Benchmark for C26H12Br4GaS14 (P21/m)

Volume
- lab: 16.26 Å³/atom (298 K, diffraction)
- calculated, HSE06+D3(BJ): 15.57 Å³/atom
- calculated, rVV10: 15.76 Å³/atom
- calculated, r2SCAN+D3(BJ): 15.84 Å³/atom